We ran r2SCAN on Bi replacing Sn (Bi_Sn) (site 2 of 3) in SnGeTe2 (C2) (1 out of 9) and found that its unit cell dimension a is 7.527 Å, its unit cell dimension b is 13.87 Å, its unit-cell parameter c is 7.613 Å, its avg. dopant–NN distance (6 neighbors) is 3.223 Å and its relative change in volume per atom is 0.203 %.
When the (110) face of CrAl (Imma) (film 6.1 angstroms in thickness) is calculated with r2SCAN (remark: doubtful), the density of states within about 0.2 eV of the Fermi energy is 0.537 states/eV per atom, the DOS spin polarization near E_F is 28.88 % and the largest local spin magnetic moment μ_spin is 3.263 μ_B.
When a 2D form of TaTe3 (P2_1/m) (1L) is calculated with r2SCAN+D3(BJ), the work function Φ is 4.51 eV.
When gadolinium indate (P6_3cm) is calculated with PBEsol, the unit cell dimension a is 6.335 Å and the unit-cell parameter c is 12.29 Å. Measurements on it find a = 6.33, c = 12.334 Å (273 K, diffraction).
When Ta2PtNiCu2Al2 (P-4m2) is calculated with BLYP, the density of states within about 0.4 eV of the Fermi energy is 0.475 states/eV per atom.
We ran r2SCAN on Bi replacing As (Bi_As) (site 2 of 2) in CaAs2 (P2_1/m) (1 out of 16) and found that its calculated energy gap between occupied and unoccupied states is 0.000 eV.
When the (010) face of Ba2Bi2O2Te3 (C2/m) (film 6.5 angstroms in thickness) is calculated with optPBE-vdW (remark: doubtful), the work function Φ is 4.16 eV.
We ran PBEsol on Cd replacing In (Cd_In) in InSn3 (I4/mmm) (1 out of 9) and found that its density of states within about 0.4 eV of the Fermi energy is 0.519 states/eV per atom.
When Nb replacing Mo (Nb_Mo) (site 2 of 2) in Mo2Ru3Co3 (P-6m2) (1 out of 6) is calculated with r2SCAN, the unit cell dimension a is 5.314 Å, the unit-cell parameter c is 4.191 Å, the avg. dopant–NN distance (12 neighbors) is 2.661 Å and the relative change in volume per atom is 0.702 %.
When Bi substituting for Si in Zn2SiO4-V (Imma) (1 in 4) is calculated with BEEF-vdW, the total spin magnetic moment of the cell is 0.905 μ_B and the largest local spin magnetic moment μ_spin is 0.206 μ_B.
We ran optB86b-vdW on YScRhPt (P4mm) and found that its density of states within about 0.4 eV of the Fermi energy is 0.572 states/eV per atom.
When the (100) face of CaLa5Au6 (Immm) (film 7.9 angstroms in thickness) is calculated with MACE-MPA-0 (machine-learned potential), the E_surf is 0.65 J m-2.
When MnPt5 (C2/m) is calculated with HSE06 (remark: not the ground state), the magnetization M is 1.04 μB per atom.
When the (100) face of orthorhombic beryllium silicon nitride (film 5.0 angstroms in thickness) is calculated with r2SCAN, the electron affinity (EA) is 2.48 eV.
We ran MACE-MPA-0 (machine-learned potential) on PdPtGe (P4/nmm) and found that its G_VRH is 20.45 GPa, its Hill-averaged Young's modulus is 58.84 GPa, its stiffness matrix element C11 is 180.4 GPa, its stiffness matrix element C12 is 153.5 GPa, its stiffness matrix element C13 is 130.3 GPa and its stiffness matrix element C33 is 254.3 GPa.
When the (10-10) face of EuCdSn (P6_3mc) (film 4.2 angstroms in thickness) is calculated with PBEsol, the average nearest-neighbor distance is 2.975 Å, the geometric slab thickness excluding atomic radii is 2.676 Å and the min. internuclear distance is 2.777 Å.
When GaAl3AsP2Bi (Cm) is calculated with PBEsol, the speed of sound (shear waves, polycrystal) is 2.865 km s⁻¹ and the θ_D^el is 331.8 K.
We ran rVV10 on the (001) face of uranium monoarsenide (Fm-3m) (film 11.4 angstroms in thickness) (remark: doubtful: it includes the strain energy of another functional's geometry) and found that its E_surf is 1.00 J m-2.
We ran r2SCAN on N substituting for O (site 3 of 3) in KBa3Nb4O12 (P4/mmm) (1 in 24) (remark: doubtful) and found that its substitution energy E_sub is 2.93 eV.
When Ba2MgCd (P4/mmm) is calculated with r2SCAN, the bulk modulus B is 19 GPa.
When MgPtPd4 (Cmmm) is calculated with r2SCAN, the mean atomic volume is 15.1 Å³/atom.
When Co7Pt3 (C2/m) is calculated with MEAM (force field), the G_VRH is 81.24 GPa, the Hill-averaged Young's modulus is 216.8 GPa, the Hill-averaged Poisson ratio is 0.334, the isotropic aggregate V_P is 5.014 km s⁻¹, the speed of sound (shear waves, polycrystal) is 2.501 km s⁻¹ and the θ_D^el is 357.6 K.
When the (100) face of Cs2TeCl4Br2 (I4/mmm) (film 3.8 angstroms in thickness) is calculated with PET-OMAD-S (machine-learned potential), the E_surf is 0.09 J m-2.
We ran WC on a neutral native C interstitial (C_i) in HfTiC2 (P4/nmm) (simulation box of 32 atoms) and found that its density of states within about 0.4 eV of the Fermi energy is 0.197 states/eV per atom.